{"compound": "rock-salt germanium(II) sulfide", "space_group": "Fm-3m", "method": "DFT-PBE", "bulk modulus B [GPa]": 64, "experiment": "GeS (alpha-SnS type, Pnma): bulk modulus 40.7 GPa"}
{"compound": "monoclinic Zn2As2O7 (zinc pyroarsenate)", "space_group": "C2/m", "system": "(100) biaxial strain, ε = +0.5%", "method": "PET-OMat-S+D3(BJ) (machine-learned potential)", "mean atomic volume [Å³ per atom]": 12.2, "experiment": "unstrained Zn2As2O7 (C2/c): volume 12.13 Å³/atom (240 K, diffraction)"}
{"compound": "cubic perovskite SrFeO3", "space_group": "Pm-3m", "method": "DFT-PBE", "remark": "doubtful: the k-mesh, or the interpolation on it, may be too coarse", "net magnetic moment μ [μ_B/atom]": 0.69, "experiment": "saturation moment per atom 0.7 μB (in a saturating field, 4 K, pulsed-field magnetization along [111])"}
{"compound": "monoclinic SnZrPb2O6", "space_group": "Cm", "system": "(001) biaxial strain, ε = -1.2%", "method": "DFT-PBEsol", "mean atomic volume [Å³ per atom]": 13.9}